DFT results

* CaPdAgZn in R3m, (11-20)-oriented surface, 6.6 Å film: r2SCAN+SOC theoretical band gap 0.0 eV
* RhPd2Pt6 in Immm: DFT-HSE06 theoretical band gap 0.0 eV
* hP12-WB2 in P63/mmc, Ir substituting for W, 1 in 16: DFT-r2SCAN lattice constant a 3.005 Å, lattice constant c 14.03 Å, mean distance from the doped site to its 10 nearest neighbours 2.409 Å, change in volume per atom 0.122 %
* CsHgTlCl6 in P312, (11-20)-oriented surface, 3.4 Å film: DFT-HSE06 surface energy 0.0 J/m2
* Sc4CoCu3 in P4/mmm, (110)-oriented surface, 6.7 Å film: HISS density of states within about 0.2 eV of the Fermi level 0.492 states/eV per atom, spin polarisation near the Fermi level 10.42 %, largest spin moment on one atom 1.703 μB
* Ag2AlBO4 in I-4, (100)-oriented surface, 7.2 Å film: HSE12s electron affinity 3.9 eV
* TaPt in Pmma, (001)-oriented surface, 14.9 Å film: rev-vdW-DF2 work function 4.4 eV
* lead metastannate in R-3c, In dopant on a Sn site, 1 in 6: HLE16 theoretical widest gap near the Fermi level 1.705 eV, theoretical gap between filled and empty levels 0.000 eV; vs lab value: undoped PbSnO3 (Fd-3m): band gap 2.8 eV (powder, UV-vis diffuse reflectance)
* HfPtS3Se in Pm, sheet, 1 layer: HSE06+D3 mean electron mass 0.36 m_e
* La2Fe2Al2C in C2/m, (010)-oriented surface, 6.3 Å film: DFT-HSE06 work function 3.7 eV
* La2Co3RuGe4 in P-4m2, neutral vacant Co site (site 2 of 3), 30-atom cell: DFT-PBEsol (remark: doubtful) net spin moment of the cell 0.972 μB
* IrRu3Cu2 in P-3m1: DFT-PBEsol energy of formation 0.1 eV/atom